With r²SCAN, we obtain for DyInPb₂ (P4/mmm) an average volume per atom of 27.1 Å³/atom. With r2SCAN+rVV10, we obtain for ZrNiIn (P6̄2m) an average volume per atom of 17.5 Å³/atom. Calculations on Na₄LiIO₆ (C2/m) with r²SCAN yield an average volume per atom of 11.7 Å³/atom. Calculations on Y₂InH₂ (I4/mmm) with r²SCAN yield an average volume per atom of 17.5 Å³/atom. With HSE, we obtain for Cu₂SiSe₃ (Cc) an average volume per atom of 21.1 Å³/atom. When Sr2NI (R-3m) is measured, the volume is 26.83 Å³/atom (diffraction). Calculations on Sr2NI (P-3m1) with r2SCAN+rVV10 yield an average volume per atom of 26.5 Å³/atom. Calculations on LiNi2Si (Fm-3m) with r²SCAN yield an average volume per atom of 10.3 Å³/atom. With r²SCAN, we obtain for Tl₃Pb (Pm3̄m) an average volume per atom of 30.1 Å³/atom. Calculations on Na₂CoRhO₄ (P3̄m1) with r2SCAN+U yield an average volume per atom of 10.1 Å³/atom. With r2SCAN+rVV10, we obtain for NbSBr3 (C2) an average volume per atom of 29.6 Å³/atom. With r²SCAN, we obtain for ordered Cs₀.₅Rb₀.₅Cl (Fm3̄m) an average volume per atom of 33.1 Å³/atom. Calculations on AlCl₃O₃ (P6₃/m) with r2SCAN+D4 yield an average volume per atom of 19.6 Å³/atom.